Compound, Space group, System, Functional, Remark, Result, experimental value
orthorhombic Na2ZnSe2, "Ibam, #72", -, MACE-MPA-0 (machine-learned potential), -, formation energy -0.95 eV/atom, -
SnGeS4, -, "2D slab, -1% in-plane uniaxial strain perpendicular to the shortest lattice vector", DFT (PBE), -, "energy relative to the unstrained cell 0.975 meV/atom; uniaxial stress, positive in tension -0.754 N/m", -
tetragonal LuYAl2O6, "I-42m, #121", -, DFT (PBEsol), -, density 6.997 g/cm³; mean distance to the nearest neighbour 1.949 Å; lattice constant a 5.162 Å; lattice constant c 7.372 Å; mean distance from the Lu site to its 12 nearest neighbours 2.601 Å, -
Sn2SSe3, P3m1, -, optB88-vdW, doubtful: it includes the strain energy of another functional's geometry, formation energy -0.30 eV/atom, -
orthorhombic PbRu3O8, "Cmmm, #65", (001)-plane biaxial strain: -1%, DFT (PBEsol), -, volume 11.4 Å³/atom, -
orthorhombic Mg3ZnSe4, "Cmmm, #65", -, DFT (PBE), doubtful, hole mass (harmonic mean over directions) 0.581 m_e, -
rhombohedral Na2HCl, "R-3m, #166", "-2.4% equibiaxial strain in (0001), other strain components zero", PBE0@PBE, -, calculated smallest direct gap 6.077 eV, -
trigonal CoAl2, "P-3m1, #164", -, DFT-LDA, -, bulk modulus 130 GPa, -
monoclinic ScGaO3, "C2/m, #12", -, DFT (PBE), -, formation energy -2.71 eV/atom, -
HfV4S5Se5, P3m1, at 1 GPa, PBE+D3(BJ), doubtful, density of states within about 0.4 eV of the Fermi level 0.601 states/eV per atom; spin polarisation near the Fermi level 25.92 %, -
tetragonal Zn2SSe, "P-4m2, #115", "+2.4% equibiaxial strain in (110), other strain components zero", revPBE+D3, without LO-TO splitting, highest zone-center phonon frequency 296 cm-1, -
monoclinic CuGaSSe, "Cc, #9", "+1.5% equibiaxial strain in (001), other strain components zero", HSE06+D3(BJ)-ATM, -, calculated smallest direct gap 1.397 eV, unstrained CuGaSSe (I-42d): optical gap 1.92 eV (absorption)
orthorhombic KCoO2, "Cmme, #67", -, DFT (PBEsol), doubtful, mean electron effective mass 2.90 m_e, -
cubic AuScZn2, "Fm-3m, #225", -, DFT (PBE), -, density of states within about 0.2 eV of the Fermi level 0.332 states/eV per atom; mean Fermi velocity 6.421 10⁵ m/s, -
monoclinic CoPd2Pt, "Cm, #8", -, EAM (force field), -, volume 13.8 Å³/atom, -
rhombohedral Al3GaO6, "R-3, #148", (0001)-plane biaxial strain: -1%, HSE06@PBE, -, calculated band gap 6.90 eV, "Al3GaO6 (alloy, R-3c): band gap 7.88 eV (film, XPS energy-loss onset)"
AlInSeTe2, -, sheet, DFT (PBEsol), -, mean distance to the nearest neighbour 2.768 Å; height between the outermost atoms 6.560 Å; lattice constant a 3.954 Å; mean distance from the Al site to its 6 nearest neighbours 2.749 Å, -
orthorhombic PtNiGeSi, "Pmn21, #31", -, DFT (PBEsol), -, volume 14.1 Å³/atom, -
monoclinic TlCrV2O8, "P21/m, #11", -, DFT (r2SCAN), -, net magnetic moment 0.08 μB/atom, -
trigonal Rb5Ag3, "P3m1, #156", -, DFT (PBEsol), doubtful: it includes the strain energy of another functional's geometry, formation energy 0.19 eV/atom, -
rhombohedral PbTi2NbO6, "R32, #155", -, DFT (PBE), -, density 6.810 g/cm³; mean distance to the nearest neighbour 2.006 Å; lattice constant a 5.715 Å; lattice constant c 12.72 Å; mean distance from the Nb site to its 12 nearest neighbours 2.657 Å, -
cubic ZnNi2O4, "Fd-3m, #227", -, LDA+U, doubtful: it includes the strain energy of another functional's geometry, energy relative to the I41/a structure 1.12 meV/atom, -
orthorhombic HfZrO4, "Pmmn, #59", (001)-plane biaxial strain: +0.8%, DFT (PBE), -, longest distance from O to its first shell of neighbours 2.084 Å; strain normal to the (001) plane -0.315 %, -
tetragonal LaCo9Ge4, "I4/mcm, #140", -, DFT (PBE), -, largest spin moment on one atom 1.210 μB, -